Computed values

At the DFT-HSE06 level, rhombohedral NiTaSi4 (space group R-3m) shows a calculated energy gap of 0.00 eV. At the vdW-DF-cx level, tetragonal RhSrSi6 (space group P4/mmm) (remark: doubtful: it includes the strain energy of another functional's geometry) shows an E_form of -0.36 eV atom⁻¹. According to DFT-HSE06, rhombohedral GaVF6 (space group R-3) ((0001) plane strained biaxially by +2.25%) has a lattice parameter a of 5.294 Å, a mass density of 3.676 g cm⁻³ and a longest center-to-vertex distance in the F coordination polyhedron of 1.940 Å. At the r2SCAN+D3(BJ) level, rhombohedral AlRuBiLaO6 (space group R3) shows a V/N of 11.6 A^3/atom. At the DFT-r2SCAN level, GaAl2NP2 (space group P3m1) (+1% biaxial strain in the (0001) plane) shows a calculated minimum direct energy gap of 0.600 eV. At the DFT-PBEsol level, orthorhombic ordered Mg0.2Hg0.8S0.2Te0.8 (space group Imm2) (ε_[001] = -3%, uniaxial) shows a calculated energy gap of 0.00 eV. At the DFT-r2SCAN level, NiAs-type NbS (space group P63/mmc) (-3% biaxial strain in the (10-10) plane) shows a V/N of 15.2 A^3/atom. When unstrained NbS (P63/mmc) is measured, the volume is 15.42 Å³/atom (diffraction). According to HISS, gupeiite (triiron silicide) (ε_[001] = -1.6%, uniaxial) (remark: doubtful) has a V/N of 12.2 A^3/atom. Experiment gives unstrained Fe3Si (Fm-3m) a volume of 11.24 Å³/atom (diffraction). At the DFT-HSE06 level, trigonal Hg2Cu2MgSr (space group P-3m1) shows an elastic tensor component C33 of 64.59 GPa, an elastic tensor component C44 of 15.19 GPa, an isotropic Poisson ratio (VRH) of 0.326, a longitudinal acoustic velocity (polycrystalline average) of 3.106 km/s, a speed of sound (shear waves, polycrystal) of 1.579 km/s and an elastic Debye temperature θ_D of 187.3 K. At the DFT-PBEsol level, trigonal HgCd2Sn3Te6 (space group P3m1) (remark: without LO-TO splitting) shows a top zone-centre optical mode of 151 cm-1. At the DFT (LDA) level, rhombohedral Al5InP6 (space group R3) shows a V/N of 20.7 A^3/atom. At the DFT-PBEsol level, Ti4SnN2O (space group P-6m2) (remark: without LO-TO splitting) shows a top zone-centre optical mode of 642 cm-1. At the DFT-PBEsol level, Li2MgPbSe3S (space group P1) shows a reciprocal of the direction-averaged inverse hole effective mass of 0.504 m_0, an isotropic shear modulus μ (Hill approximation) of 11.55 GPa, a Young's modulus (Voigt–Reuss–Hill average) of 30.91 GPa, an isotropic Poisson ratio (VRH) of 0.338 and a longitudinal acoustic velocity (polycrystalline average) of 3.331 km/s. At the PET-OMAD-S (machine-learned potential) level, monoclinic Ga3Mg6Si2Ge (space group C2) ((001) plane strained biaxially by -0.8%) shows an energy difference ΔE with respect to the unstrained lattice of 0.931 meV per atom and a half-trace of the in-plane stress tensor (compression negative) of -0.983 GPa. At the DFT-r2SCAN level, Ba3Sn2O7 (space group Cmmm) (+1% biaxial strain in the (001) plane) (remark: without LO-TO splitting) shows a top zone-centre optical mode of 690 cm-1. At the DFT-HSE06 level, A15 Mo3Sn (space group Pm-3n) (-0.8% biaxial strain in the (110) plane) shows a calculated energy gap of 0.00 eV.